| crystal | symmetry | case | method | volume per atom [Å³/atom] | experiment |
|---|---|---|---|---|---|
| Ta3Nb3As2P4 | Cm, No. 8 | under biaxial strain of -1% in the (001) plane | PBE | 16.3 | - |
| wurtzite CdSe | P63mc | started as Cmc21 | LDA | 26.9 | volume 28.05 Å³/atom (diffraction) |